DFT results

* PuFeAl (P-62m): r²SCAN, with independent particles imaginary refractive index k of the film at 365 nm 2.73, n (film, λ = 365 nm) 2.32
* CaCrP2O7 (P-1): r²SCAN+U average volume per atom 12 Å³ per atom [experimental value: volume = 11.85 Å³/atom (diffraction)]
* Cu2B2TeS3 (C2): r2SCAN LTC in the direction of easiest heat flow at room temperature from the phonon Boltzmann equation at the r2SCAN level 5.82 W/mK
* Hf4CN (P-3m1): r2SCAN (remark: the magnetic order is undecided) magnetization M 0.1 μ_B/atom
* Bi6MgO12 (R-3): r2SCAN (remark: the magnetic order is undecided) max. atomic moment 0.29 Bohr magnetons, Js 0.17 T, unsigned degree of spin polarisation at EF 37 %, energy gain of the FM state over the most stable alternative spin configuration 4 meV per magnetic atom
* LaZr9O20 (P1): r2SCAN G 74 GPa, Young's modulus of elasticity 197 GPa
* Ca4MgPb3 (I4/mcm): Ziman's formula (on r²SCAN's electron-phonon coupling, with PBEsol's spin-orbit correction) (1/ρ)(dρ/dT) of the phonon-limited resistivity at room temperature in r2SCAN with any SOC correction 0.348 % per K
* InF3 (R-3c): rev-vdW-DF2 average volume per atom 15 Å³ per atom [experimental value: volume = 15.19 Å³/atom (diffraction)]
* ScCr2SbO8 (Cm): r²SCAN+U density 4.78 g/cm³, energy relative to competing phases 247 meV per atom
* CuAl3As2Te2 (P-4m2): r2SCAN ε∞ (r2SCAN) 8.51
* MnF3 (C2/c): r²SCAN+U (remark: without scattering by spins) lattice thermal conductivity along the a axis at room temperature from the Boltzmann transport equation with r2SCAN+U 4.56 W/mK, lattice contribution to the thermal conductivity along b at room temperature (Peierls–Boltzmann equation, r2SCAN with a Hubbard U correction) 3.27 W/mK, lattice thermal conductivity along the c axis at room temperature (BTE, r2SCAN+U) 5.07 W/mK, maximum directional κL at room temperature from the r2SCAN+U phonon Boltzmann transport equation 5.55 W/mK, average lattice thermal conductivity of the isotopically pure crystal at room temperature (BTE, r2SCAN+U) 4.46 W/mK
* Dy2Hg3 (P2_1/m): r2SCAN logarithmic average phonon frequency ω_log in r2SCAN 5.8 meV, London magnetic penetration depth of the defect-free crystal from r2SCAN 95 nm, clean-limit coherence length (r2SCAN) 1396 nm, λ⟨ω²⟩ (r2SCAN) 28 meV²
* BaBAsO5 (P3121): harmonic phonons in HSE06 (as a correction to r²SCAN's) 1D u_rms (Ba, 298 K, HSE06) 0.093 Å, HSE06 Ba-projected mean phonon frequency 96 cm⁻¹
* Hf3TiO8 (I-42m), (100) face: r2SCAN surface energy 1.6 J/m2
* Ga2GeTe (I-42d): r²SCAN+rVV10 magnetization M 0.0 μ_B/atom
* Cu2Al2SeS3 (C2): r2SCAN density 3.88 g/cm³, energy relative to competing phases 5 meV per atom, E_coh 4.21 eV atom⁻¹